Simulation summary

According to r2SCAN, the (100) surface of PdInSb [P42/mmc] has a work function of 4.5 eV.
At the PBEsol level, BaBi2O6 [P-31m, trigonal] shows a density of 6.94 g/cm³ and an energy above competing phases of -2 meV/atom.
According to r2SCAN, Tm3Pt5 [Cmcm, orthorhombic] has a density of 16.34 g/cm³, an energy above competing phases of -9 meV/atom and a states at Fermi level of 0.32 per eV per atom.
At the r2SCAN level, U2Ru12Si7 [P-6, hexagonal] shows a density of 10.18 g/cm³, an energy above competing phases of 15 meV/atom, a cohesive energy of 6.24 eV/atom and a states at Fermi level of 0.79 per eV per atom.
According to a fit to the RPA's screening (on r2SCAN's bands), Ag2InAlO4 [P-3m1] has an inverse range of the screening of 1.39 Å⁻¹.
At the HSE06 level, MgZnSi2P4 [I-4, tetragonal] shows a net moment of 0.0 μB per atom.
At the HSE06 with spin-orbit coupling level, TeSe3O [P1, triclinic] shows a band gap with spin-orbit coupling in HSE06 of 1.70 eV, a spin splitting at the valence edge in HSE06 of 90 meV, a linear coefficient of the valence edge's spin splitting in HSE06 of 0.44 eV Å, a share of Rashba's pattern in the valence edge's spins in HSE06 of 40 %, a share of the valence edge's spins on one axis in HSE06 of 99 % and an overall share of the valence edge's spins on one axis in HSE06 of 99 %.
According to G0W0 from r2SCAN, with spin-orbit coupling where it matters, at 300 K, orthorhombic BaGeO3 (start: r²SCAN, carriers: electrons) has a density-of-states mass of the electrons by G0W0 of 0.37 mₑ.
At the r2SCAN+rVV10 level, Sn4SCl6 [Cm, monoclinic] shows a volume of 26 Å³ per atom.
At the the study of adsorption in BEEF-vdW (on RPBE's structures) level, the (301) Pt8Ge surface [I4/mmm, tetragonal] shows a spread of the adsorption energy of H over BEEF-vdW's ensemble of 0.07 eV, a spread of the adsorption energy of OOH over BEEF-vdW's ensemble of 0.35 eV and a spread of the adsorption energy of H less that of OOH over BEEF-vdW's ensemble of 0.33 eV.
According to r2SCAN, the (210) surface of ScNiSn [Pnma] (no spin) has a surface energy of 1.3 J/m².
At the r2SCAN level, the (10-14) Sc8Ti9SnB36 surface [R-3m, rhombohedral] shows a surface energy of 2.9 J/m².
At the r2SCAN+rVV10 level, In2AsP [P-4m2, tetragonal] shows an energy of formation of -0.4 eV per atom.
At the r2SCAN+rVV10 level, the (001) MgPTe3 surface [C2/m, monoclinic] shows an ionization potential of 5.5 eV.
According to r2SCAN+U, Ba7PbW16O48 [C2/m] (remark: the magnetic order is undecided) has a net moment of 0.2 μB per atom.
At the r2SCAN level, Lu2AuHg [Fm-3m, cubic] shows an energy of formation of -0.7 eV per atom.
According to r2SCAN+U+rVV10, the (10-17) Mo2O3 surface [R-3c, rhombohedral] has a surface energy of 2.1 J/m².
According to r2SCAN, Lu2ZrO5 [Cmcm, orthorhombic] has an elongation of the equilibrium shape of 1.11, a flatness of the equilibrium shape of 1.17, a share of the equilibrium shape on its main form of face of 46 %, a mean surface energy of the equilibrium shape of 1.08 J/m², a formation energy of a 5 nm particle of -3.654 eV per atom and a sphericity of the equilibrium shape of 0.869.
At the r2SCAN+rVV10 level, YMg3Ni [Cmcm, orthorhombic] shows a density of 3.37 g/cm³, an energy above competing phases of 1 meV/atom, a cohesive energy of 3.11 eV/atom and a states at Fermi level of 0.44 per eV per atom.
At the r2SCAN level, the (001) ThW2Si2C surface [P4/mmm, tetragonal] shows a surface energy of 1.7 J/m².
According to r2SCAN, Ag5Au4 [I4/mmm, tetragonal] has a bulk modulus of 125 GPa.
According to r2SCAN, Hf3Al3C5 [P63/mmc, hexagonal] has a bulk modulus of 213 GPa.
According to r2SCANh, Ag3PS4 [Pmn21] has a net moment of 0.0 μB per atom.
At the r2SCAN level, YScS2 [R-3m] shows a volume of 19 Å³ per atom.
At the r2SCAN level, Y16SnRu15O48 [P-1, triclinic] shows a shear modulus of 69 GPa and a Young's modulus of 185 GPa.
According to r2SCAN, Mn11Si8 [Pnma, orthorhombic] has an energy of formation of -0.3 eV per atom.
As measured, BaAl2O(BO3)2 (R32) has an optical gap of 6.19 eV. According to G0W0 from r2SCAN, BaAl2O(BO3)2 [R32] has a computed band gap by G0W0 of 8.02 eV.
At the HSE06 level, MgZr2O5 [Cmcm, orthorhombic] shows a volume of 13 Å³ per atom.
According to HSE06, Er3CuGeS7 [P63, hexagonal] (remark: 4f levels left out) has a computed band gap of 2.8 eV.
At the r2SCAN level, the (10-12) ZnTi4N3 surface [P63/mmc, hexagonal] shows a surface energy of 2.0 J/m².
At the r2SCAN+rVV10 level, the (111) surface of CsOs2O6 [Fd-3m] shows a surface energy of 1.1 J/m².
At the r2SCAN level, the (102) surface of Ga4Sb3As [I-42m] shows an ionization potential of 4.8 eV.